Formula	Space group	System	Functional	Remark	Result	experiment
Tc2AlSi2	I4/mmm, tetragonal	compare: mixture	DFT-PBE	-	PBE-optimized volume 13.45 Å^3/atom; PBE formation energy -0.580 eV atom⁻¹; PBE maximum on-site magnetic moment 0.00 μB	-
Mn2NH	P4/mmm, tetragonal	compare: elements	DFT-PBE	-	PBE-optimized volume 7.92 Å^3/atom; PBE formation energy -0.171 eV atom⁻¹; PBE maximum on-site magnetic moment 2.28 μB	-
YNi2RhPt2	Cmmm, orthorhombic	compare: mixture	DFT-PBE	-	PBE-optimized volume 16.28 Å^3/atom; PBE formation energy -0.540 eV atom⁻¹; PBE maximum on-site magnetic moment 0.00 μB	-
SrZn4Al	Cmmm	compare: mixture	DFT-PBE	-	PBE-optimized volume 19.24 Å^3/atom; PBE formation energy -0.227 eV atom⁻¹	-
MgZrGe	Pnma, orthorhombic	compare: mixture	DFT-PBE	-	PBE-optimized volume 19.17 Å^3/atom; PBE formation energy -0.504 eV atom⁻¹	-
Fe2RuAl	F-43m, cubic	compare: mixture	DFT-PBE	-	PBE-optimized volume 12.73 Å^3/atom; PBE formation energy -0.208 eV atom⁻¹; PBE maximum on-site magnetic moment 2.58 μB	-
InBi	P4/nmm, tetragonal	compare: structure	DFT-PBE	-	PBE-optimized volume 31.28 Å^3/atom; PBE formation energy -0.004 eV atom⁻¹	volume = 29.88 Å³/atom (diffraction)
ErInTe2	R-3m, rhombohedral	compare: elements	DFT-PBE	4f levels left out	PBE-optimized volume 33.90 Å^3/atom; PBE formation energy -0.960 eV atom⁻¹	-
Li2PbSn2	Cmmm, orthorhombic	compare: mixture	DFT-PBE	-	PBE-optimized volume 23.32 Å^3/atom; PBE formation energy -0.214 eV atom⁻¹	-
CaY2C6	C2/m, monoclinic	compare: mixture	DFT-PBE	-	PBE-optimized volume 14.40 Å^3/atom; PBE formation energy -0.139 eV atom⁻¹	-
L12 YPt3	Pm-3m	compare: elements	DFT-PBE	-	PBE-optimized volume 17.52 Å^3/atom; PBE formation energy -0.988 eV atom⁻¹	volume = 16.84 Å³/atom (diffraction), formation enthalpy = -347.6 kJ/mol, or -0.9007 eV/atom (direct synthesis calorimetry)
Heusler MgNi2Sn	-	compare: unasked	DFT-PBE	-	PBE-optimized volume 14.76 Å^3/atom; PBE formation energy -0.267 eV atom⁻¹	volume = 14.17 Å³/atom (diffraction)